First-principles data

AM05 gives Ta$_3$Nb$_5$AlGaGe$_2$ (space group P1, triclinic) a DOS within ~0.4 eV of E$_F$ of 0.669 states/eV per atom and a ΔE$_{mix}$ vs. P422 Ta$_8$AlGaGe$_2$ and P422 Nb$_8$AlGaGe$_2$ of -0.652 meV per atom.

HSE06 gives Fr$_4$ZnAs$_2$ (space group R-3m, rhombohedral) a calculated band-gap energy of 0.75 eV.

r2SCAN gives AgSnP (space group R3m) a calculated minimum direct energy gap of 1.754 eV.

In experiments on Cd0.8Hg0.2Te (alloy, F-43m), the band gap is 1.05 eV (300 K, optical transmission). MS-B86bl gives ordered Cd$_{0.8}$Hg$_{0.2}$Te (space group R3m, rhombohedral) a calculated band-gap energy of 0.32 eV.

PBEsol predicts that MoCo$_4$Al$_3$ (space group P4/mmm, tetragonal) has an elastic constant C$_{13}$ of 159.6 GPa, an elastic constant C$_{33}$ of 299.5 GPa, an elastic constant C$_{44}$ of 132.2 GPa, a highest spin moment of any atom of 0.761 Bohr magnetons, an isotropic Poisson ratio (VRH) of 0.285 and a longitudinal sound speed in the polycrystalline material of 6.892 km/s.

HSE06 gives Be (space group P6$_3$/mmc, hexagonal) (+3.6% shear strain between [0001] and [11-20]) a DOS within ~0.2 eV of E$_F$ of 0.054 states/eV per atom.

PBEsol gives GaAl$_3$AsSb$_3$ (space group R3m, rhombohedral) a G$_H$ of 31.48 GPa, a Young's modulus (Voigt–Reuss–Hill average) of 79.66 GPa, an elastic constant C$_{11}$ of 103.5 GPa, an elastic constant C$_{12}$ of 35.17 GPa and an elastic constant C$_{13}$ of 30.13 GPa.

PET-OMAD-S (machine-learned potential) gives K2HfCl4Br2 (space group I4/m) an elastic constant C$_{44}$ of 4.74 GPa, an isotropic Poisson ratio (VRH) of 0.302, a longitudinal sound speed in the polycrystalline material of 2.221 km/s, a transverse acoustic velocity v$_T$ in polycrystalline form of 1.182 km/s and an elastic Debye temperature θ$_D$ of 127.8 K.

HSE06+BSE predicts that GeZr2O6 (space group Cm) (on the lattice of HfZr2O6) has an electron–hole binding energy of the lowest direct excitonic state of 0.622 eV and a n$_{BSE}$(589 nm) of 2.147.

BEEF-vdW gives Cu$_2$FeCl$_4$ (space group I-42m, tetragonal) a ΔE$_f$ of -0.67 eV/atom.

HSE06 gives InMnGaF$_6$ (space group P312, trigonal) (-1.5% biaxial strain in the (0001) plane) a highest spin moment of any atom of 4.464 Bohr magnetons, a strain-induced change in total energy of 2.281 meV per atom and an average in-plane normal stress (+ tensile, − compressive) of -1.422 GPa.

r2SCAN gives CuAl$_4$Si (space group R-3m, rhombohedral) a DOS within ~0.2 eV of E$_F$ of 0.276 states/eV per atom.

PBEsol predicts that Ca$_2$LaAgF$_8$ (space group I4/mmm, tetragonal) (remark: without LO-TO splitting) has an ω$_{max}$(Γ) of 417 1/cm.

PET-OMat-S (machine-learned potential) gives Cs$_2$KCo$_3$Se$_6$ (space group C2/m, monoclinic) a compression modulus of 45 GPa.

PBEsol predicts that La2Y2PSbBi2 (space group P2/m) (+2.4% biaxial strain in the (100) plane) has a DOS within ~0.2 eV of E$_F$ of 0.186 states/eV per atom, a strain-induced change in total energy of 9.083 meV per atom and an average in-plane normal stress (+ tensile, − compressive) of 1.967 GPa.

SCAN+rVV10 gives In$_2$B$_3$As$_2$Sb$_3$ (space group Imm2, orthorhombic) a ΔE$_f$ of 0.32 eV/atom.

r2SCAN gives Ba$_2$LaNbO$_6$ (space group R-3, rhombohedral) (+0.8% biaxial strain in the (0001) plane) (remark: without LO-TO splitting) an ω$_{max}$(Γ) of 755 1/cm.

PET-MAD-S 1.6 (machine-learned potential) gives KGaPH (space group P3m1, trigonal) a G$_H$ of 28.72 GPa, a Young's modulus (Voigt–Reuss–Hill average) of 69.73 GPa, an elastic constant C$_{11}$ of 109.0 GPa, an elastic constant C$_{12}$ of 25.93 GPa, an elastic constant C$_{13}$ of 20.48 GPa and an elastic constant C$_{33}$ of 46.13 GPa.

PBEsol predicts that chalcopyrite MgSiAs$_2$ (space group I-42d, tetragonal) has a G$_H$ of 27.00 GPa, a Young's modulus (Voigt–Reuss–Hill average) of 70.82 GPa, an elastic constant C$_{11}$ of 99.44 GPa, an elastic constant C$_{12}$ of 45.91 GPa, an elastic constant C$_{13}$ of 53.21 GPa and an elastic constant C$_{33}$ of 68.04 GPa.

PBEsol predicts that SrAl$_2$S$_4$ (space group I422, tetragonal) has a G$_H$ of 24.99 GPa, a Young's modulus (Voigt–Reuss–Hill average) of 62.04 GPa, an elastic constant C$_{11}$ of 61.65 GPa, an elastic constant C$_{12}$ of 22.24 GPa and an elastic constant C$_{13}$ of 20.11 GPa.

HSE06 gives alpha-TiPt (+4.5% uniaxial strain along [001], other dimensions held) a calculated band-gap energy of 0.00 eV.

r2SCAN gives Si7C (space group Pmm2) (on the lattice of Ge7C) a lowest zone-centre optic mode frequency (negative when imaginary) of 150.2 1/cm.

LDA+SOC gives BaAu$_2$GaGe (space group I-4m2, tetragonal) (remark: doubtful: it includes the strain energy of another functional's geometry) a ΔE$_f$ of -0.57 eV/atom.

OFR2 gives La$_2$Ti$_2$O$_7$ (space group C2/m, monoclinic) (remark: doubtful) a harmonic mean of the directional hole effective masses of 1.618 mₑ.

Hartree-Fock predicts that Cu$_2$AlGaCl$_8$ (space group C2, monoclinic) (remark: doubtful: it relaxed to a cell whose proportions differ from the given one's by over 8%) has a transverse acoustic velocity v$_T$ in polycrystalline form of 1.073 km/s and an elastic Debye temperature θ$_D$ of 107.6 K.

SOGGA gives Hg$_2$GeSiAs$_4$ (space group I-4, tetragonal) (-2% uniaxial strain along [001]) a lowest zone-centre optic mode frequency (negative when imaginary) of 20.35 1/cm.

HSE06 predicts that Ba3SrAsBiO (space group Imm2) has a density ρ of 5.591 g/cm^3, an average nearest-neighbor distance ⟨d$_{NN}$⟩ of 2.929 angstrom, a lattice parameter a of 5.071 angstrom, a unit cell dimension b of 5.125 angstrom, a unit cell dimension c of 18.27 angstrom and a mean nearest-neighbor distance d$_{NN}$(Sr) of 2.550 angstrom.

DD-r2SCANH gives half-Heusler NbIrSn (+1.6% biaxial strain in the (001) plane, other dimensions held) a calculated band-gap energy of 1.04 eV.

HSE12s predicts that FeMn$_3$B$_2$ (space group Fmm2, orthorhombic) (+1% biaxial strain in the (001) plane) has a calculated band-gap energy of 0.00 eV.

AM05 predicts that TaNiCuSi2 (space group I-4m2) has an average volume per atom of 12.8 Å³/atom.

HSE06 gives ordered Mg$_{0.25}$Zn$_{0.75}$Se (space group P-43m, cubic) an average volume per atom of 23.9 Å³/atom.

HSE06 gives InAl5AsSb5 (space group P3m1) (+3% biaxial strain in the (11-20) plane) an average volume per atom of 30.5 Å³/atom.